Computed values

Crystal, Symmetry, System, Theory, Remark, Top optical phonon [cm⁻¹], experiment
wurtzite GaN, P63mc, +1.5% biaxial strain in the (11-20) plane, PBE+D3, without LO-TO splitting, 648, "unstrained GaN (P63mc): highest zone-centre phonon = 692 cm⁻¹ (300 K, inelastic x-ray scattering)"
Ca2SnTiO6, P4/mmm, -, MACE-MPA-0 (machine-learned potential), without LO-TO splitting, 792, -
Nb3VC2, P3m1, +1.2% shear strain between [0001] and [11-20], PET-OMat-S (machine-learned potential), without LO-TO splitting, 625, -
rutile titanium(IV) oxide, P42/mnm, -, PBEsol, without LO-TO splitting, 794, "highest zone-centre phonon = 826 cm⁻¹ (rutile, Raman-active B2g mode)"
Ca4SbBiO, I4mm, -, MACE-MPA-0 (machine-learned potential), without LO-TO splitting, 291, -
Si2GeO6, C2, "(010) biaxial strain, ε = +1.6%", PBE, without LO-TO splitting, 1090, -
C15 yttrium dialuminide, -, "(001) biaxial strain, ε = +1%", PBE, without LO-TO splitting, 372, -
tetragonal caesium superoxide, -, -, PBEsol, without LO-TO splitting, 1191, "highest zone-centre phonon = 1136 cm⁻¹ (single crystal, Raman)"